When 6H-ZnS (space group P63mc) (-3% biaxial strain in the (0001) plane) is calculated with GGA-PBE, the calculated smallest direct gap is 2.055 eV. Experimentally, unstrained ZnS (6H, P63mc) has a band gap of 3.84 eV. When PbHfO3 (space group P4mm) (at 4 GPa) is calculated with PET-OMat-S (machine-learned potential), the volume is 14.1 Å³ per atom. In the lab, PbHfO3 (Pbam) at ambient pressure shows a volume of 14.12 Å³/atom (diffraction). We ran GFN1-xTB (tight binding) on CaF2-type cobalt disilicide (-3% uniaxial strain along [111], other dimensions held) (remark: without LO-TO splitting) and found that its highest zone-center phonon is 373 cm⁻¹. We ran PET-OMAD-S (machine-learned potential) on CdHgZn₂Se₄ (space group P3m1) and found that its bulk modulus is 55 GPa. When Ga₆PAs₅ (space group P3m1) is calculated with r²SCAN, the hole mass (harmonic mean over directions) is 0.140 m_e. When antiperovskite Ti₃InN (+1.5% uniaxial strain along [110]) is calculated with GGA-PBEsol, the density is 6.311 g/cm³, the mean distance to the nearest neighbour is 2.242 Å, the shortest distance from N to its first shell of neighbours is 2.052 Å, the longest distance from N to its first shell of neighbours is 2.090 Å and the mean transverse strain is -0.621 %. Experiment gives unstrained Ti3InN (cubic, Pm-3m) a density of 6.15 g/cm³ (X-ray density). We ran HSE06@PBE on magnesium hafnate (MgHfO₃) (space group Cmce) and found that its calculated smallest direct gap is 5.033 eV. When YGe₂SbTe₅ (space group P3m1) is calculated with HSE, the calculated band gap is 0.76 eV.